Benchmark for C6H18N2O6S2Zn (C2/c)

Volume. Calculations give 9.32 Å³/atom with r²SCAN+rVV10. Measurements give 9.85 Å³/atom (296 K, diffraction).